Computed values

HgZn2SeS2 in Cmc21
functional: r2SCAN+rVV10
total magnetic moment per atom: 0.00 μB/atom

LiCaI3 in R-3
functional: r2SCAN+rVV10
total magnetic moment per atom: 0.00 μB/atom

BaPt₅Ge₂ in Immm, (100) surface plane
functional: r2SCAN meta-GGA
specific surface energy: 0.97 J m⁻²

Sr₂(NO₃)(OH)₃ in P-62m
functional: HSE06 hybrid DFT
calculated smallest direct band-gap energy Eg,dir: 5.16 eV

Ca2RuO4 in P21/c
functional: r2SCAN meta-GGA
ΔHf: -2.38 eV atom⁻¹

LaRhSb in Pnma
functional: r2SCAN meta-GGA
density: 8.56 g/cc
energy above the lowest-energy combination of other phases: -12 meV per atom
atomisation energy per atom: 5.07 eV atom⁻¹
total DOS at the Fermi energy: 0.74 per eV per atom

Ni₆O₇ in P-1
functional: r2SCAN+U
shear modulus μ: 93 GPa
elastic modulus (E): 237 GPa

Zn₂Mo₃O₈ in P6₃mc
functional: G0W0@r2SCAN
calculated direct–fundamental quasiparticle gap difference (G₀W₀, electron–hole interaction neglected): 0.03 eV

K3AlF6 in Fm-3m
functional: G0W0@r2SCAN
calculated lowest direct G₀W₀ quasiparticle gap including SOC: 11.44 eV
calculated Eg,dir − Eg (G0W0+SOC): 0.00 eV

Cr₂F₅ (chromium(II,III) fluoride) in C2/c
functional: r2SCAN+U
cell volume per atom: 12.8 Å3/atom
experiment: volume = 12.87 Å³/atom (diffraction)

BaCoTeO₆ in P312
functional: r2SCAN+U
calculated electronic band gap: 1.91 eV

elpasolite cesium sodium yttrium chloride, (100) surface plane
functional: r2SCAN+rVV10
specific surface energy: 0.33 J m⁻²

Fe2Co3Al in Cmmm, (100) surface
functional: r2SCAN meta-GGA
specific surface energy: 2.60 J m⁻²

Ca5P8 in C2/m
functional: diffusion Monte Carlo on cohesion (with LDA's fixed nodes)
diffusion Monte Carlo cohesive energy: 3.78 eV atom⁻¹

ordered ZnSe₀.₈S₀.₂ in R3m
functional: r2SCAN+rVV10
bulk modulus B0: 70 GPa

Fe₈O₉ in P1
functional: HSE06 hybrid DFT
total magnetic moment per atom: 0.00 μB/atom

ordered Sr₀.₅Ca₀.₅Pb₃ in P4/mmm
functional: r2SCAN meta-GGA
shear modulus μ: 20 GPa
elastic modulus (E): 52 GPa

Sr₂MgP₂ in Cmc2₁, (021) surface plane
functional: r2SCAN+rVV10
remark: may be polar
specific surface energy: 1.01 J m⁻²

L21 Co₂CrAl, (331) surface plane
functional: r2SCAN meta-GGA
specific surface energy: 2.79 J m⁻²

GdFeO3-type SRO
functional: the RPA on formation and cohesion (on r2SCAN's orbitals)
RPA atomization energy per atom: 5.05 eV atom⁻¹
RPA formation energy: -1.95 eV atom⁻¹

Eu₂IrGa₃ in Cm
functional: r2SCAN meta-GGA
largest site-resolved magnetic moment: 6.75 μB
spontaneous magnetization: 1.24 T
magnitude of the spin polarization at the Fermi level: 43 %
E(lowest non-FM order) − E(FM): 4 meV per magnetic atom

Dy₃GaS₆ in Cmc2₁
functional: r2SCAN+rVV10
cell volume per atom: 22.4 Å3/atom

Pb₅ZrTi₄O₁₅ (PZT 20/80) in P4
functional: HSE06 hybrid DFT
calculated electronic band gap: 3.20 eV

δ-AuSn
functional: r2SCAN meta-GGA
ΔHf: -0.13 eV atom⁻¹
experiment: formation enthalpy = -0.158 eV/atom (hexagonal, 298 K)

SrZn2N2 in P-3m1
functional: r2SCAN meta-GGA
shear modulus μ: 83 GPa
elastic modulus (E): 203 GPa

Sc₆Rh₇Al₁₆ in Fm-3m
functional: anisotropic Eliashberg theory in PBEsol
superconducting transition temperature from anisotropic Eliashberg theory: 4.9 K

Bi5Al2O12 in C2/m
functional: r2SCAN meta-GGA
cell volume per atom: 13.2 Å3/atom

Al2VSe4 in P-3m1
functional: r2SCAN+rVV10
total magnetic moment per atom: 0.00 μB/atom

FeRh₅Al₆ in P-3m1
functional: r2SCAN meta-GGA
density: 7.83 g/cc
energy above the lowest-energy combination of other phases: 5 meV per atom
atomisation energy per atom: 5.46 eV atom⁻¹
total DOS at the Fermi energy: 0.15 per eV per atom

cubic germanium telluride in Fm-3m
functional: r2SCAN+rVV10
shear modulus μ: 47.7 GPa
elastic modulus (E): 111 GPa
experiment: GeTe (R3m): shear modulus = 23.4 GPa (ultrasonic pulse-echo time of flight), Young's modulus = 50.9 GPa (resonant ultrasound spectroscopy at room temperature)

Sr₂CuO₃ (distrontium cuprate) in Immm
functional: r2SCAN+U
total magnetic moment per atom: 0.00 μB/atom

NH₄AlF₄ (ammonium tetrafluoroaluminate) in P4₂/mbc
functional: diffusion Monte Carlo on cohesion (with LDA's fixed nodes)
diffusion Monte Carlo cohesive energy: 4.29 eV atom⁻¹